DFT results

PBEsol predicts that CsAuF₆ [#166] (biaxially strained by +1% in the (0001) plane, cell otherwise fixed) (remark: without LO-TO splitting) has a top optical phonon of 614 cm-1. Measurements on unstrained CsAuF6 (R-3) find a highest zone-centre phonon of 640 cm⁻¹ (powder, infrared absorption).

PET-OMAD-S+D3(BJ) (machine-learned potential) gives HfZrTiS₆ [#8] (ε_[010] = -2.4%, uniaxial) a lowest optical phonon at the zone centre (negative if imaginary) of 62.42 cm⁻¹.

B1WC predicts that CsRbOsO2F4 [Cm] (+3% biaxial strain in the (001) plane, other dimensions held) has a calculated band gap of 3.0 eV.

PET-MAD-S 1.6 (machine-learned potential) gives FrK₂I₂Br [#8] a volume of 47 Å³/atom.